Ta6AlSb (space group Pm-3) was studied in r²SCAN, where its magnetic moment equals 0.00 μB/atom.
Within HSE, TiO2(B) is found to have a volume of 11.8 Å³/atom. Experimentally, TiO2 (P42/mnm) has a volume of 10.39 Å³/atom (300 K, diffraction).
Within HSE, CdPtSeO6 (space group P-31c) is found to have a computed least direct gap of 3.36 eV.
Within r²SCAN, Zr2MnFe3 (space group P6_3/mmc) is found to have a largest atomic moment of 3.05 μB, a magnetisation of 0.93 T, a size of the spin polarisation at Fermi level of 3 % and a lead of parallel spins over the best other order of 57 meV per magnetic atom.
Within r2SCAN+rVV10, CaPbTe2 (space group P4/nmm) is found to have a density of 6.27 g/cm³ and a cohesive energy of 3.78 eV/atom.
Within r2SCAN+U, Ba3Mo2O8 (space group C2) is found to have a magnetic moment of 0.00 μB/atom.
Within r²SCAN, SmNpO4 (space group Fddd) is found to have a bulk modulus of 157 GPa.
Within r²SCAN, NbFeB2 (space group Pnma) is found to have a largest atomic moment of 2.16 μB, a magnetisation of 0.00 T, a size of the spin polarisation at Fermi level of 0.00 % and a lead of parallel spins over the best other order of -103 meV per magnetic atom.
Mg2Pt3O8 (space group R-3m) was studied in r²SCAN, where its density equals 8.29 g/cm³, its energy above competing phases equals 27 meV/atom and its cohesive energy equals 4.67 eV/atom.
V2Ru3In (space group P-3m1) was studied in r²SCAN, where its largest atomic moment equals 0.62 μB, its magnetisation equals 0.13 T, its size of the spin polarisation at Fermi level equals 95 % and its lead of parallel spins over the best other order equals 7 meV per magnetic atom.
The (103) surface of MnNiAl2 (space group P4/mmm) was studied in r²SCAN, where its surface energy equals 1.80 J/m2.
Within r²SCAN, MnFe4Ga (space group P-1) is found to have a shear modulus of 66 GPa and a Young's modulus of 171 GPa.